First-principles data

At the DFT (LDA) level, NaSn₂Te₃ (space group Immm) shows a density of states within about 0.2 eV of the Fermi level of 0.483 states/eV per atom.

At the DFT-r2SCAN level, Cu₅Al₄ (space group I4/mmm) shows a density of states within about 0.2 eV of the Fermi level of 0.300 states/eV per atom.

According to DFT-PBEsol, bcc tungsten (-1.5% uniaxial strain along [110], other dimensions held) has a density of states within about 0.2 eV of the Fermi level of 0.459 states/eV per atom, a mean Fermi velocity of 8.169 10⁵ m/s, an energy relative to the unstrained cell of 6.499 meV/atom and a uniaxial stress, positive in tension of -8.471 GPa.

At the DFT-r2SCAN level, α-molybdenum diboride (space group P6/mmm) (-1% uniaxial strain along [1-100]) shows a density of states within about 0.2 eV of the Fermi level of 0.475 states/eV per atom, a mean Fermi velocity of 6.710 10⁵ m/s, an energy relative to the unstrained cell of 1.375 meV/atom and a uniaxial stress, positive in tension of -5.125 GPa.

According to DFT-PBEsol, Cu₃Fe₂Co (space group Pm) has a density of states within about 0.2 eV of the Fermi level of 0.799 states/eV per atom, a spin polarisation near the Fermi level of -52.09 % and a largest spin moment on one atom of 2.421 μB.

At the r²SCAN+rVV10 level, Pd3WSSe4 (space group P3m1) shows a density of states within about 0.2 eV of the Fermi level of 0.529 states/eV per atom.

At the DFT-r2SCAN level, Sc₅P₄S (space group I4/mmm) shows a density of states within about 0.2 eV of the Fermi level of 0.190 states/eV per atom.

At the DFT-PBEsol level, Hf₃Si (space group Pmmn) (on the lattice of Ti3Si) shows a density of states within about 0.2 eV of the Fermi level of 0.515 states/eV per atom.

According to DFT-r2SCAN, W3Pt2Ni (space group P4/mmm) has a density of states within about 0.2 eV of the Fermi level of 0.661 states/eV per atom, a shear modulus (Hill average) of 150.4 GPa, a Young's modulus (Hill average) of 388.2 GPa, an elastic constant C11 of 638.6 GPa, an elastic constant C12 of 104.5 GPa and an elastic constant C13 of 201.5 GPa.

According to DFT (LDA), MoFeCoGe (space group F-43m) has a density of states within about 0.2 eV of the Fermi level of 1.159 states/eV per atom, a mean Fermi velocity of 1.948 10⁵ m/s, a spin polarisation near the Fermi level of -14.76 % and a largest spin moment on one atom of 1.046 μB.

At the DFT-r2SCAN level, Ta4Au (space group Fmmm) shows a density of states within about 0.2 eV of the Fermi level of 0.897 states/eV per atom.

According to AM05, Sn₂Pb₃Si₃ (space group Amm2) (remark: doubtful: the k-mesh, or the interpolation on it, may be too coarse) has a density of states within about 0.2 eV of the Fermi level of 0.136 states/eV per atom.

At the DFT-PBEsol level, LuPtSi (space group I4₁md) shows a density of states within about 0.2 eV of the Fermi level of 0.541 states/eV per atom.

At the DFT-r2SCAN level, Lu₃PdNi₂ (space group P4/mmm) (-2% biaxial strain in the (100) plane) shows a density of states within about 0.2 eV of the Fermi level of 0.562 states/eV per atom, an energy relative to the unstrained cell of 7.942 meV/atom and a mean in-plane stress, positive in tension of -3.635 GPa.

According to rSCAN, Mg₂NbO₃ (space group P3̄m1) has a density of states within about 0.2 eV of the Fermi level of 0.159 states/eV per atom.

According to r²SCAN+SOC, Ti2WAl2 (space group C2/m) (at 15 GPa) has a density of states within about 0.2 eV of the Fermi level of 0.615 states/eV per atom.

At the WC level, ZrFe2Sn (space group Fm-3m) (on the lattice of ZrRu2Sn) shows a density of states within about 0.2 eV of the Fermi level of 1.634 states/eV per atom, a mean Fermi velocity of 1.773 10⁵ m/s, a spin polarisation near the Fermi level of -54.35 % and a largest spin moment on one atom of 1.882 μB.

At the GFN1-xTB (tight binding) level, PbSi₃C₂Ge₂ (space group P4̄m2) (on the lattice of SnSi3C2Ge2) shows a density of states within about 0.2 eV of the Fermi level of 0.210 states/eV per atom.

At the DFT-PBEsol level, Ba₂LiAg₃Al₄ (space group P4̄m2) (on the lattice of Ba2LiAg3Sn4) shows a density of states within about 0.2 eV of the Fermi level of 0.797 states/eV per atom.

At the DFT-HSE06 level, MnCo2In (space group Fm-3m) (on the lattice of MnCo2Al) shows a density of states within about 0.2 eV of the Fermi level of 0.347 states/eV per atom, a spin polarisation near the Fermi level of -30.82 % and a largest spin moment on one atom of 3.953 μB.

According to DFT (LDA), Mn₃Sn (space group Pm3̄n) (on the lattice of V3Sn) has a density of states within about 0.2 eV of the Fermi level of 1.736 states/eV per atom, a spin polarisation near the Fermi level of 60.26 % and a largest spin moment on one atom of 1.582 μB. Experiment gives unstrained Mn3Sn (P63/mmc) an ordered moment of 2.54 μB (single crystal, for Mn, single-crystal neutron diffraction at 300 K).

According to PBEsol+D3(BJ)+SOC, AgInGa₅ (space group P4/mmm) (+2.4% biaxial strain in the (110) plane) has a density of states within about 0.2 eV of the Fermi level of 0.361 states/eV per atom.

At the r²SCAN+SOC level, Ti₅Ta (space group P6̄2m) (-2.4% uniaxial strain along [0001]) shows a density of states within about 0.2 eV of the Fermi level of 1.335 states/eV per atom, an energy relative to the unstrained cell of 5.575 meV/atom and a uniaxial stress, positive in tension of -4.344 GPa.

According to vdW-DF-cx, NbZrB₂ (space group Amm2) has a density of states within about 0.2 eV of the Fermi level of 0.384 states/eV per atom and a mean Fermi velocity of 4.748 10⁵ m/s.